How well do first-principles methods describe C4H8Cl4NOP (P21/c)?

Volume: calculated: r2SCAN+rVV10 12.17 Å³/atom | expt.: 13.04 Å³/atom (298 K, diffraction)